{"formula": "NaAuF2", "sg": "P6_3/mmc, hexagonal", "xc": "DFT-PBEsol", "lowest zone-centre optic mode frequency (negative when imaginary) [1/cm]": -88.65, "real refractive index (589 nm)": 2.834, "real refractive index (193 nm)": 1.458, "optical constant k at λ = 193 nm": 0.719, "onset of the high-absorption region (α ≥ 10/μm) [eV]": 2.002}
{"formula": "CrFe4Pt", "sg": "F-43m, cubic", "xc": "mBEEF", "near-Fermi-level density of states (DOS, window half-width ≈ 0.2 eV) [states/eV per atom]": 0.706, "spin polarization near EF [%]": -34.14, "largest on-site spin moment [Bohr magnetons]": 3.487}
{"formula": "TiNbMoCu", "sg": "F-43m", "case": "+1% biaxial strain in the (001) plane, other dimensions held", "xc": "HSEsol", "lowest zone-centre optic mode frequency (negative when imaginary) [1/cm]": 172.6}
{"formula": "Hf3C2N", "sg": "P-3m1, trigonal", "xc": "DFT (LDA)", "near-Fermi-level density of states (DOS, window half-width ≈ 0.2 eV) [states/eV per atom]": 0.161}
{"formula": "ordered Ga0.5Al0.5As", "sg": "Pmm2, orthorhombic", "xc": "DFT-r2SCAN", "lowest zone-centre optic mode frequency (negative when imaginary) [1/cm]": 63.43, "average lattice thermal conductivity at 300 K [W/mK]": 34.21, "isotropic average of the lattice thermal conductivity tensor at 300 K in the absence of isotopic disorder [W/mK]": 34.65, "experiment": "Ga0.5Al0.5As (alloy, F-43m): thermal conductivity 11 W/(m K) (alloy)"}
{"formula": "Au2AsPS8", "sg": "C2", "xc": "DFT-r2SCAN", "electron effective mass [mₑ]": 1.09}
{"formula": "Na2BaSrP2", "sg": "P-4m2", "xc": "HISS", "calculated band-gap energy [eV]": 2.07}
{"formula": "Ag7Sn", "sg": "Fm-3m, cubic", "case": "biaxial ε∥ = +0.5%, (111) plane", "xc": "DFT-PBEsol", "near-Fermi-level density of states (DOS, window half-width ≈ 0.2 eV) [states/eV per atom]": 0.252, "elastic strain energy [meV atom⁻¹]": 0.536, "mean in-plane normal stress in the tension-positive convention [GPa]": 0.969}
{"formula": "Rb2KBr3", "sg": "P-3m1, trigonal", "xc": "HSE06+BSE", "binding energy E_bind of the lowest momentum-direct exciton [eV]": 0.927, "energy of the first bright exciton [eV]": 4.499, "refractive index n at 589 nm with electron-hole interaction": 1.780}
{"formula": "roquesite (CuInS2)", "case": "+3% biaxial (001) strain at constant perpendicular cell length", "xc": "DFT-HSE06", "calculated band-gap energy [eV]": 1.14, "experiment": "unstrained CuInS2 (chalcopyrite, I-42d): band gap 1.5 eV (298 K)"}
{"formula": "BaIr3B2", "sg": "P6/mmm, hexagonal", "xc": "DFT-HSE06", "cell volume per atom [Å³/atom]": 14.1}
{"formula": "frankdicksonite (BaF2)", "case": "relaxed from C2/m", "xc": "HLE16", "calculated band-gap energy [eV]": 9.09, "experiment": "band gap 10.5 eV"}
{"formula": "Pd3In", "sg": "Pm-3m", "case": "+0.75% biaxial strain in the (111) plane", "xc": "DFT-r2SCAN", "lowest zone-centre optic mode frequency (negative when imaginary) [1/cm]": 115.4}
{"formula": "Al2LaCu", "sg": "F-43m, cubic", "xc": "DFT-PBEsol", "remark": "doubtful: the cell is unstable against strain in DFT", "elastic modulus C11 [GPa]": 108.5, "elastic modulus C12 [GPa]": 57.11, "elastic modulus C44 [GPa]": -18.41}
{"formula": "Pt2Ag5", "sg": "C2/m, monoclinic", "xc": "PET-OMat-S (machine-learned potential)", "heat of formation [eV/atom]": 0.00}
{"formula": "anti-NiAs-type NbN", "case": "biaxial ε∥ = +0.5%, (11-20) plane", "xc": "mBEEF", "cell volume per atom [Å³/atom]": 10.6, "experiment": "unstrained NbN (P63/mmc): volume 10.55 Å³/atom (diffraction)"}
{"formula": "KScSSe", "sg": "P3m1", "xc": "PET-OMat-S (machine-learned potential)", "lowest zone-centre optic mode frequency (negative when imaginary) [1/cm]": 80.02}
{"formula": "MgOsO4", "sg": "Pnc2", "xc": "MACE-MPA-0 (machine-learned potential)", "lowest zone-centre optic mode frequency (negative when imaginary) [1/cm]": 117.7}
{"formula": "Ba2CaO3", "sg": "C2/c, monoclinic", "case": "applied [001]–[010] shear of +1.2%", "xc": "PET-OMAD-S+D3(BJ) (machine-learned potential)", "elastic strain energy [meV atom⁻¹]": 0.219, "shearing stress [GPa]": 0.311}
{"formula": "W2SnS3Se3", "sg": "Cm, monoclinic", "case": "biaxial ε∥ = +0.8%, (001) plane", "xc": "optB88-vdW", "calculated band-gap energy [eV]": 0.30}
{"formula": "GaAlAsBi", "sg": "P3m1", "case": "on the lattice of GaAlAsSb", "xc": "DFT-HSE06", "calculated band-gap energy [eV]": 0.00}
{"formula": "LiIn2SbTe2", "sg": "I-4m2, tetragonal", "xc": "DFT-PBEsol", "bulk modulus B0 [GPa]": 31}
{"formula": "LaScTe", "sg": "P4/nmm, tetragonal", "xc": "DFT-PBEsol", "elastic modulus C44 [GPa]": 28.45, "ħω_p (directional average) [eV]": 2.921, "ωp (basal plane) [eV]": 3.192, "c-axis Drude plasma frequency [eV]": 2.288, "direction-averaged resistivity scaling figure of merit (ρ0λ) [10⁻¹⁶ Ω m²]": 21.08, "(ρλ)_ab [10⁻¹⁶ Ω m²]": 18.24}
{"formula": "MnPtO4", "sg": "I4_1md, tetragonal", "xc": "TASK", "near-Fermi-level density of states (DOS, window half-width ≈ 0.4 eV) [states/eV per atom]": 0.281, "largest on-site spin moment [Bohr magnetons]": 3.023}
{"formula": "rhombohedral KNbO3", "sg": "R3m", "case": "-2% biaxial strain in the (11-20) plane", "xc": "QSGW", "calculated band-gap energy [eV]": 4.31}
{"formula": "Ba2MgCd3Ge4", "sg": "C222, orthorhombic", "xc": "PET-OMat-S (machine-learned potential)", "isotropic aggregate VS [km/s]": 2.073, "Debye temperature from elastic wave velocities [K]": 231.7}
{"formula": "chalcopyrite ZnGeP2", "case": "biaxial ε∥ = -1%, (110) plane", "xc": "DFT (LDA)", "cell volume per atom [Å³/atom]": 18.9, "experiment": "unstrained ZnGeP2 (I-42d): volume 20.05 Å³/atom (diffraction)"}
{"formula": "Ca2InGaN2", "sg": "P4mm", "case": "at 3 GPa", "xc": "r2SCAN+SOC", "cell volume per atom [Å³/atom]": 16.4}
{"formula": "PdSeO4", "sg": "C2/c, monoclinic", "xc": "DFT-PBEsol", "heat of formation [eV/atom]": -0.53}
{"formula": "NbVC", "sg": "P21/m", "xc": "DFT (LDA)", "near-Fermi-level density of states (DOS, window half-width ≈ 0.2 eV) [states/eV per atom]": 0.618}
{"formula": "VWIrCu", "sg": "Pmmm", "xc": "PET-OMat-S (machine-learned potential)", "heat of formation [eV/atom]": -0.08}
{"formula": "RbBrF6", "sg": "R-3m, rhombohedral", "case": "biaxial ε∥ = -1.5%, (10-10) plane", "xc": "DFT-PBEsol", "cell volume per atom [Å³/atom]": 16.7}